Computed values

Within DFT-PBEsol, S2Se2V5 (space group C2/m) is found to have a N(E) within ~0.2 eV of EF of 0.656 states/eV per atom. NbMoSe4 (space group P-3m1) (-0.75% uniaxial strain along [11-20]) was studied in r2SCAN+D3(BJ), where its volume equals 21 Å^3/atom. S3Sc4 (space group Cmmm) was studied in PET-MAD-S 1.6 (machine-learned potential), where its volume equals 19 Å^3/atom. Within PBEsol+DMFT, FeCo4AgGa2 (space group P4/mmm) (on the lattice of FeRh4AgGa2) is found to have a long-time d-shell moment in the paramagnet (maximum over sites) of 2.605 Bohr magnetons and a highest instantaneous on-site magnetic moment of the d electrons of 2.802 Bohr magnetons. Within HSE06+D3, C6H4Br2S (space group P21/c) (at 0.5 GPa) is found to have a longest C–X distance (X = first-shell neighbor) of 1.437 Å and a change in cell volume of -5.197 %. Within DFT-HSE06, GeHfRu (space group P-6m2) (remark: without LO-TO splitting) is found to have a highest-frequency Γ mode without LO–TO splitting of 255 cm⁻¹. La4IrO7 (space group C2/m) was studied in MACE-MPA-0 (machine-learned potential), where its volume equals 16 Å^3/atom. Within WC, LiMgPdSn (space group P4222) is found to have a N(E) within ~0.4 eV of EF of 0.290 states/eV per atom. Within DFT-PBEsol, Cl2H4MnO2 (space group C2/m) (remark: not the ground state) is found to have a volume of 13 Å^3/atom. In the lab, it shows a volume of 13.22 Å³/atom (diffraction). O4Sc5Se (space group R-3m) was studied in DFT-HSE06, where its calculated Eg equals 0.0 eV. willemite-type zinc germanate (under uniaxial strain of -1% in the [0001] direction) was studied in DFT-r2SCAN, where its volume equals 13 Å^3/atom. Measurements on unstrained Zn2GeO4 (R-3) find a volume of 13.41 Å³/atom (diffraction). Ag2CaSi2 (space group I4/mmm) (biaxial ε∥ = -2.4%, (100) plane) was studied in SevenNet-0 (machine-learned potential), where its volume equals 19 Å^3/atom.